Simulation summary

Formula, Space group, System, measured, Theory, Remark, Result
hexagonal dicobalt germanide, -, -, -, BEEF-vdW, -, volume 12 Å³/atom
CP2Sc4, "I4/mmm, tetragonal", -, -, r2SCAN+SOC, -, volume 18 Å³/atom
C6H12N2S4, "P-1, triclinic", at 1 GPa, -, r2SCAN+D3(BJ), doubtful, mean electron mass 0.58 m_e
Al2B5N4P3, "Imm2, orthorhombic", -, -, DFT (PBEsol), -, energy of formation -0.4 eV/atom
Li7Pt, "Fm-3m, cubic", -, -, DFT (PBEsol), -, energy of formation -0.1 eV/atom
Cr3Cu2S8V, "R-3m, rhombohedral", -, -, r2SCAN+rVV10, -, net moment 0.7 μB/atom
RuCo3Ag, R3m, at 2 GPa, -, DFT (PBEsol), -, volume 12 Å³/atom
AgTi, "I41/amd, tetragonal", -, "AgTi (P4/nmm): formation enthalpy -3.199 kJ/mol (powder, direct synthesis calorimetry)", DFT (PBEsol), -, energy of formation 0.1 eV/atom
TlMgBiI6, P312, -, -, ωB97X, -, calculated band gap 7.1 eV
NiPtRuTa, "Pmmm, orthorhombic", -, -, r2SCAN meta-GGA, -, density of states within about 0.2 eV of the Fermi level 0.758 states/eV per atom; mean Fermi velocity 2.831 10⁵ m/s
Sc2Zr3Co2, C2/m, at 1.5 GPa, -, r2SCAN meta-GGA, -, density of states within about 0.2 eV of the Fermi level 1.066 states/eV per atom
Mn4FeCoAl6, Amm2, -, -, PET-OMat-S (machine-learned potential), -, bulk modulus 147 GPa
TaC (tantalum monocarbide), "Cmcm, orthorhombic", -, TaC (Fm-3m): formation enthalpy -35 kcal/mol (298 K), TM, -, energy of formation -0.3 eV/atom
CrSn3, "I4/mmm, tetragonal", -, -, optB88-vdW, -, density of states within about 0.2 eV of the Fermi level 0.522 states/eV per atom; spin polarisation near the Fermi level 12.23 %
Pt2SrZn3, "Cmcm, orthorhombic", -, -, r2SCAN meta-GGA, -, density 9.834 g/cm³; mean distance to the nearest neighbour 2.650 Å; lattice constant a 9.902 Å; lattice constant b 8.218 Å; lattice constant c 5.594 Å; shortest distance from Pt to another atom 2.539 Å
AlCoRuZr, "F-43m, cubic", -, -, DFT (PBEsol), -, energy of formation -0.6 eV/atom
BrPdSe, "C2/m, monoclinic", on the lattice of PdSBr, -, TASK, -, calculated smallest direct gap 1.345 eV
CaSe3Si, "Pm-3m, cubic", -, -, HISS, without LO-TO splitting, top optical phonon 181 cm-1
C3IN, P21/m, at 3 GPa, -, GLLB-SC, -, mean electron mass 0.71 m_e
Co6Cu, "C2/m, monoclinic", -, -, EAM (force field), -, lowest optical phonon at the zone centre (negative if imaginary) 116.4 cm⁻¹
Ga2STe2, "Imm2, orthorhombic", +0.75% biaxial strain in the (100) plane, -, optB88-vdW, -, mean electron mass 0.17 m_e
Ge5C7, Cm, -, -, rSCAN, -, density of states within about 0.4 eV of the Fermi level 0.165 states/eV per atom
Cu5Ni4Ru3, "P3m1, trigonal", -, -, MACE-MPA-0 (machine-learned potential), -, energy of formation 0.3 eV/atom
GdOH, R-3m, +3% biaxial strain in the (0001) plane, -, r2SCAN meta-GGA, -, "hole mass (harmonic mean over directions) 0.810 m_e; largest spin moment on one atom 6.754 μB; energy relative to the unstrained cell 16.64 meV/atom; mean in-plane stress, positive in tension 6.641 GPa"
BiSe2, C2/m, +0.75% biaxial strain in the (001) plane, -, GFN1-xTB (tight binding), -, volume 24 Å³/atom
HgTe3Zn2, "Cm, monoclinic", Cm order, -, DFT (PBEsol), -, mean electron mass 0.04 m_e
Kr (krypton), "P63/mmc, hexagonal", +2% uniaxial strain along [1-100], "unstrained Kr (solid, Fm-3m): band gap 11.7 eV", HSE06+D3, -, calculated smallest direct gap 8.635 eV
AlI6Sb, "C2/m, monoclinic", -, -, AK13, -, mean electron mass 2.79 m_e
Nb2Mo5, C2/m, -, -, HISS, -, density of states within about 0.2 eV of the Fermi level 0.385 states/eV per atom
Ag5Cu5Sn2, "Pmmm, orthorhombic", -, -, r2SCAN meta-GGA, -, energy of formation 0.1 eV/atom
AlInO3, "R3c, rhombohedral", "-3% biaxial strain in the (10-10) plane, other dimensions held", -, DFT (PBEsol), -, "energy relative to the unstrained cell 24.79 meV/atom; mean in-plane stress, positive in tension -13.80 GPa"
Ag2Au4InMg4Pb, "P2/m, monoclinic", -, -, PET-OMat-S (machine-learned potential), -, lowest optical phonon at the zone centre (negative if imaginary) 34.97 cm⁻¹